Simulation summary

(110)-oriented tetragonal Pt₅Fe surface in P4/mmm, 7.7 Å thick by r2SCAN -> spin polarisation in the vicinity of the Fermi level -13.02 %, highest spin moment of any atom 3.424 μB
PdNi5 in P-6m2, (11-20) surface, 6.3 Å film by MACE-MPA-0 (machine-learned potential) -> surface formation energy 2.24 J/m²
3C-AlN, cobalt replacing aluminum, Co doping level: 3.7% by BEEF-vdW -> net spin magnetic moment per cell 4.001 μB, highest spin moment of any atom 2.643 μB
hexagonal CuSrGe in P6̄m2, neutral copper vacancy, pure-element reservoirs, 24-atom supercell by PET-OMat-S (machine-learned potential) -> E_form 0.68 eV
KLaS2 in R-3m, Y substituting for La, 1 in 7 by GW (G0W0@HSE06) -> calculated widest band gap in the vicinity of the Fermi level 4.397 eV, calculated ε(lowest unoccupied) − ε(highest occupied) 4.397 eV; vs observed: KLaS2 (R-3m): band gap 3.82 eV (doped, band edge in photoluminescence excitation)
monoclinic IrBaO₃ in C2/c, potassium replacing barium (10-fold site), 1 out of 6 by MACE-MPA-0 (machine-learned potential) -> substitution energy 2.64 eV
rhombohedral In₄SnMgS₈ in R3m, lead replacing indium (6-fold site), 1 out of 8 by PET-MAD-S 1.6 (machine-learned potential) -> substitution energy 0.63 eV
tetragonal Ag₅Pt in P4/mmm, neutral silver vacancy (site 2 of 3), supercell of 24 atoms by LDA -> DOS within ~0.4 eV of EF 0.394 states/eV per atom
cubic Si in Ia3̄ by HSE06 -> calculated widest band gap in the vicinity of the Fermi level 0.260 eV, calculated ε(lowest unoccupied) − ε(highest occupied) 0.260 eV; vs observed: band gap 0.03 eV (BC8, direct)
TiTa4Mo5 in P4/mmm, (110) surface, 6.8 Å film by r2SCAN -> average nearest-neighbor distance ⟨dNN⟩ 2.738 angstrom, height difference between the highest and lowest nuclei in the film 4.519 angstrom, minimum nearest-neighbour distance 2.676 angstrom
Sn₂PdLa₈, slab cut parallel to the (001) plane, film thickness ~13 Å, plane indexed on the ordered lattice, Lu replacing the outermost La atoms by HSE06 -> calculated energy band gap 0.00 eV
cubic ZrAg₃NaSe₄ in P4̄3m, lead replacing sodium, 1 out of 4 by HSE06 (remark: doubtful: it includes the strain energy of another functional's geometry) -> substitution energy 3.28 eV
ZnRh, slab cut parallel to the (110) plane, t ≈ 10 Å, outermost Rh atoms replaced with Au by LDA -> work function 5.22 eV
(100)-oriented tetragonal NbNaK₂O₄ surface in I4̄, 8.6 Å thick by r2SCAN (remark: doubtful: it includes the strain energy of another functional's geometry) -> surface formation energy 0.47 J/m²
orthorhombic VMoS₃Se in Pmm2, neutral selenium antisite on the sulfur site (site 3 of 3), supercell of 24 atoms by HSE06+D3(BJ) (remark: doubtful: the cells may be in different spin or electronic states, so their differences needn't come from the stated change) -> DOS within ~0.4 eV of EF 0.329 states/eV per atom
rhombohedral NiPd₂Co in R3m by r2SCAN -> average volume per atom 13.1 Å³/atom
tetragonal HgCuAgGeTe₄ in I4̄, indium replacing germanium, 1 out of 4 by r2SCAN+SOC (remark: doubtful: it includes the strain energy of another functional's geometry) -> substitution energy -0.90 eV
tetragonal Rb₂Cs₂OBr₂ in I4/mmm by vdW-DF-C09 (remark: doubtful: it includes the strain energy of another functional's geometry) -> formation energy from the elements -1.84 eV/atom
(100)-oriented monoclinic Hf₃C₂O surface in C2/m, 4.9 Å thick by PBEsol -> DOS within ~0.2 eV of EF 0.434 states/eV per atom
hexagonal Al₅Ba₅Si in P6̄m2 by HSE12s (remark: doubtful) -> DOS within ~0.4 eV of EF 0.339 states/eV per atom
Nb4VIr5 in P4/mmm, (101) surface, 11.2 Å film by PBEsol -> surface formation energy 3.06 J/m²
CmO2 in Fm-3m, (110) surface, 9.5 Å film by HSE06 -> net magnetization 2.00 μB per atom
trigonal Pt₂Hf₃S₃Se₇ in P3m1, neutral platinum vacancy (next to 6 S), supercell of 45 atoms by r2SCAN+D3(BJ) -> mean outward displacement of first-shell atoms from the defect site 0.168 angstrom, maximum host-atom displacement 0.257 angstrom
Mg2Zr2Zn in I4/mmm, (001) surface, 10.3 Å film by HSE06 -> DOS within ~0.2 eV of EF 0.555 states/eV per atom
(100)-oriented tetragonal Zn₅Ag₂Ni surface in I4/mmm, 10.0 Å thick by GAM -> work function 4.17 eV
La2Sn2O7 in Fd-3m, Si substituting for O (next to 2 Sn), 1 in 28 by HSE06 -> lattice constant a 10.83 angstrom, average distance from the impurity site to the 2 nearest atoms 2.394 angstrom, relative change in mean atomic volume 3.639 %
(010)-oriented monoclinic FrSeO₂F surface in P2₁/m, 13.2 Å thick by HSE06 -> calculated energy band gap 5.14 eV
(112̄0)-oriented rhombohedral CrRbSe₂ surface in R3̄m, 7.6 Å thick by r2SCAN -> CBM depth below vacuum 3.16 eV
cubic Zn₄IrY in F4̄3m, neutral iridium antisite on the yttrium site, pure-element reservoirs, 24-atom supercell by TM (remark: doubtful: it includes the strain energy of another functional's geometry) -> E_form 3.69 eV
tetragonal W₁₁NbTa₄ in P4̄m2, neutral tantalum vacancy (next to 8 W), supercell of 32 atoms by SG4 -> DOS within ~0.4 eV of EF 0.590 states/eV per atom
Magnéli phase Ti₄O₇, niobium replacing titanium (site 4 of 4), 1 out of 16 by r2SCAN -> DOS within ~0.4 eV of EF 0.469 states/eV per atom, spin polarisation in the vicinity of the Fermi level 23.73 %, net spin magnetic moment per cell 3.148 μB, highest spin moment of any atom 0.422 μB
tetragonal Pt₄Pd₂FeCr in P4/mmm by MACE-MPA-0 (machine-learned potential) -> formation energy from the elements -0.20 eV/atom